Sn<sub>8</sub>PdPt (C222, orthorhombic), +2% strain along [100], no Poisson relaxation by DFT-PBEsol => calculated band gap 0.00 eV
WO<sub>3</sub> (P4/nmm, tetragonal) by PBE+SOC => calculated band gap 0.50 eV [experiment: WO3 (phase not stated): band gap 2.7 eV (indirect, approximate)]
WTiV2O8 (C2/m) by DFT-PBE => calculated band gap 0.00 eV
GaSbSe2Te, sheet by PW91 (remark: doubtful: the gap is so narrow that the bands may be crossed or inverted) => calculated band gap 0.12 eV
Be<sub>3</sub>Cd<sub>3</sub>S<sub>5</sub>Se (P3m1, trigonal), -1% axial strain in the [0001] direction by DFT-r2SCAN => calculated band gap 2.25 eV
Sc3InN4 (Cmmm) by DFT-HSE06 => calculated band gap 1.87 eV
wurtzite AlAs, -1.5% (0001) biaxial strain by PBE0@PBE => calculated band gap 2.90 eV [experiment: unstrained AlAs (F-43m): band gap 2.16 eV (298 K)]
AuYH<sub>2</sub>F<sub>2</sub> (R3m, rhombohedral) by PBE+D3(BJ) (remark: doubtful: the gap is so narrow that the bands may be crossed or inverted) => calculated band gap 0.04 eV
Ti<sub>2</sub>HfGeO<sub>8</sub> (Pmmm, orthorhombic) by optB88-vdW+U => calculated band gap 1.55 eV
GaInSe<sub>2</sub> (P-6m2, hexagonal) by GW (G0W0 from PBE) => calculated band gap 1.13 eV
AlSb, +1% (111) biaxial strain by HSE06@PBE => calculated band gap 1.64 eV [experiment: unstrained AlSb (F-43m): band gap 1.68 eV (27 K)]
GaAuMg (P-62m, hexagonal), +2% (11-20) biaxial strain by DFT (LDA) => calculated band gap 0.00 eV
La2Zn3Sb4 (P-43m), at 1 GPa by DFT-HSE06 => calculated band gap 1.38 eV
TaVO5 (Pm), at 20 GPa by DFT-PBE => calculated band gap 1.22 eV
Cs2LiFeF6 (P-3m1), on the lattice of Rb2LiFeF6 by AM05 => calculated band gap 1.31 eV
InScN<sub>2</sub> (Pm, monoclinic), +3% axial strain in the [100] direction by r2SCANh => calculated band gap 2.57 eV
Sn<sub>2</sub>GeSiO<sub>8</sub> (P2, monoclinic) by HSE06@PBE => calculated band gap 4.02 eV
AlBNP (P-6m2, hexagonal), -1.6% (0001) biaxial strain by DFT (LDA) => calculated band gap 0.60 eV
KTaS3 (R3m), at 8 GPa by PBE0 => calculated band gap 1.28 eV
matlockite-type CaFCl, +3.6% (100) biaxial strain by DFT-PBE => calculated band gap 5.63 eV
Ga<sub>3</sub>PAs<sub>2</sub> (P3m1, trigonal), -0.75% (0001) biaxial strain by GW (G0W0 from PBEsol) => calculated band gap 1.29 eV
ZnTe, -1% (001) biaxial strain by HSE06@PBE => calculated band gap 1.94 eV [experiment: unstrained ZnTe (F-43m): band gap 2.26 eV (bulk)]
ZnMg<sub>3</sub>O<sub>4</sub> (Cmmm, orthorhombic) by revPBE+U+D3(BJ)-ATM => calculated band gap 3.72 eV
cubic TaNaO<sub>3</sub> (Pm-3m, cubic), +3% (001) biaxial strain by HSE06@PBE => calculated band gap 3.96 eV [experiment: unstrained TaNaO3 (perovskite, Pnma): band gap 4.0 eV (powder, diffuse reflectance)]